Computed values

With hybrid DFT (HSE06), we obtain for BiTiOsO6 in P1 a theoretical least direct gap of 2.33 eV and a density of 6.71 g/cm³. With DFT (r2SCAN), we obtain for YZrIrO6 in I4mm a theoretical least direct gap of 1.11 eV. With r2SCAN+U, we obtain for Sr3MgO4 in Pmmm a theoretical least direct gap of 2.49 eV. With DFT (r2SCAN), we obtain for ZrGe2N4 in P21/m a theoretical least direct gap of 1.75 eV. With hybrid DFT (HSE06), we obtain for CeThO4 in I41/amd a theoretical least direct gap of 3.52 eV. Calculations on Be3P2 in P42/nmc with hybrid DFT (HSE06) yield a theoretical least direct gap of 1.41 eV. Calculations on AgF2 in Pna21 with hybrid DFT (HSE06) yield a theoretical least direct gap of 2.54 eV. Measurements on AgF2 (alpha-AgF2, Pbca) find a band gap of 2.2 eV (ceramic, spectroscopic ellipsometry). With DFT (r2SCAN), we obtain for Cu3ScO3 in P2/c a theoretical least direct gap of 0.99 eV. Calculations on TiSbCO5 in C2/m with r2SCAN+U+rVV10 yield a theoretical least direct gap of 2.19 eV. Calculations on InSbSiSe5 in P-1 with r2SCAN+rVV10 yield a theoretical least direct gap of 0.26 eV. Calculations on AlBrF4 in P21/c with hybrid DFT (HSE06) yield a theoretical least direct gap of 4.13 eV. Calculations on Gd2CuO4 in I4/mmm with r2SCAN+U yield a theoretical least direct gap of 1.39 eV.